CsRb2As in Pmmn was studied in r²SCAN, where its volume equals 39 Å³ per atom.
Within HSE, B2O2NH in Cc is found to have a volume of 6 Å³ per atom.
CsBi2CdO6 in P-1 was studied in r2SCAN+rVV10, where its volume equals 21 Å³ per atom.
GdNb4Ge in Cmcm was studied in r²SCAN, where its volume equals 20 Å³ per atom.
Within r2SCAN+rVV10, orthorhombic CsPbBr3 in Pnma is found to have a volume of 37 Å³ per atom. Experimentally, it has a volume of 39.83 Å³/atom (diffraction).
AlV2O4 in I41/amd was studied in r2SCAN+U, where its volume equals 10 Å³ per atom. Experiment gives AlV2O4 (Fd-3m) a volume of 9.82 Å³/atom (diffraction).
MgBe5P4 in P-4m2 was studied in r²SCAN, where its volume equals 15 Å³ per atom.
HfCl2 in Pnma was studied in GGA-PBE, where its volume equals 26 Å³ per atom.